At the r2SCAN+D3(BJ)-ATM level, BaLaZr2O5 (space group P4/mmm) shows an electronic DOS in a window of about ±0.2 eV centered on the Fermi energy of 0.202 states/eV per atom.
According to vdW-DF-cx, bcc molybdenum (+1.6% biaxial strain in the (110) plane, other dimensions held) has an electronic DOS in a window of about ±0.2 eV centered on the Fermi energy of 0.645 states/eV per atom, a ⟨vF⟩ of 7.642 10⁵ m/s, an intraband plasma frequency ωp (isotropic average) of 8.486 eV, an orientation-averaged ρλ product of 6.126 10⁻¹⁶ Ω m², an E(ε) − E(0) of 14.61 meV atom⁻¹ and a half-trace of the in-plane stress tensor (compression negative) of 9.430 GPa. In experiments on Mo (Im-3m), the product of resistivity and mean free path is 6.2 10⁻¹⁶ Ω m² (film, 295 K, by Fuchs' model, Fuchs-Sondheimer fit of resistivity against thickness). In experiments on unstrained Mo (Im-3m), the plasma energy is 7.5 eV.
According to hybrid DFT (HSE06), rhombohedral Ti2LaCaO6 (space group R32) has an electronic DOS in a window of about ±0.2 eV centered on the Fermi energy of 0.240 states/eV per atom.
According to DFT (r2SCAN), cubic CuCo2Nb (space group Fm-3m) (+0.75% biaxial strain in the (001) plane) has an electronic DOS in a window of about ±0.2 eV centered on the Fermi energy of 0.338 states/eV per atom, a ⟨vF⟩ of 3.395 10⁵ m/s, an E(ε) − E(0) of 0.593 meV atom⁻¹ and a half-trace of the in-plane stress tensor (compression negative) of 1.165 GPa.
According to DFT-PBEsol, Sr2Pd3Ge (space group R-3m) has an electronic DOS in a window of about ±0.2 eV centered on the Fermi energy of 0.462 states/eV per atom, a shear modulus (VRH average) of 28.07 GPa, an isotropic Young's modulus in the Voigt–Reuss–Hill (VRH) scheme of 76.17 GPa, a stiffness matrix element C11 of 145.6 GPa, a stiffness matrix element C12 of 53.35 GPa and a stiffness matrix element C13 of 62.01 GPa.
According to DFT (r2SCAN), CuSc2O (space group R3m) (-3% biaxial strain in the (0001) plane) has an electronic DOS in a window of about ±0.2 eV centered on the Fermi energy of 0.715 states/eV per atom, a ⟨vF⟩ of 2.323 10⁵ m/s, an E(ε) − E(0) of 18.57 meV atom⁻¹ and a half-trace of the in-plane stress tensor (compression negative) of -7.069 GPa.
According to DFT (LDA), Mo2TaVC4 (space group R-3m) has an electronic DOS in a window of about ±0.2 eV centered on the Fermi energy of 0.547 states/eV per atom.
At the DFT-PBEsol level, tetragonal AlFeVMo (space group P4mm) shows an electronic DOS in a window of about ±0.2 eV centered on the Fermi energy of 0.748 states/eV per atom, a ⟨vF⟩ of 2.084 10⁵ m/s, a spin polarization near EF of -0.69 % and a maximum atom-resolved spin moment of 1.436 μB.
According to LDA+SOC, cubic CuAgSb (space group F-43m) (-4.5% biaxial strain in the (001) plane) has an electronic DOS in a window of about ±0.2 eV centered on the Fermi energy of 0.354 states/eV per atom and a ⟨vF⟩ of 8.985 10⁵ m/s.
At the DFT (LDA) level, tetragonal CoAgB (space group P4/nmm) shows an electronic DOS in a window of about ±0.2 eV centered on the Fermi energy of 0.392 states/eV per atom.
At the hybrid DFT (HSE06) level, hexagonal ZnAu3 (space group P-6m2) shows an electronic DOS in a window of about ±0.2 eV centered on the Fermi energy of 0.235 states/eV per atom and a ⟨vF⟩ of 12.29 10⁵ m/s.
At the DFT-PBEsol level, monoclinic Pb4PtPd3 (space group Pm) shows an electronic DOS in a window of about ±0.2 eV centered on the Fermi energy of 0.364 states/eV per atom.
At the DFT-PBEsol level, orthorhombic vanadium disilicide (VSi2) (space group Fddd) shows an electronic DOS in a window of about ±0.2 eV centered on the Fermi energy of 0.491 states/eV per atom.
At the AM05 level, cubic TaHf3O (space group Pm-3m) (+4.5% uniaxial strain along [110]) shows an electronic DOS in a window of about ±0.2 eV centered on the Fermi energy of 0.599 states/eV per atom, an E(ε) − E(0) of 21.41 meV atom⁻¹ and a longitudinal stress in uniaxial tension (+) or compression (−) of 8.739 GPa.
According to DFT (LDA), V4Cr (space group R-3m) (at 12 GPa) has an electronic DOS in a window of about ±0.2 eV centered on the Fermi energy of 1.313 states/eV per atom.
At the rSCAN level, tetragonal GaTi4Ge (space group P4/mmm) (on the lattice of V4GaGe) shows an electronic DOS in a window of about ±0.2 eV centered on the Fermi energy of 0.611 states/eV per atom.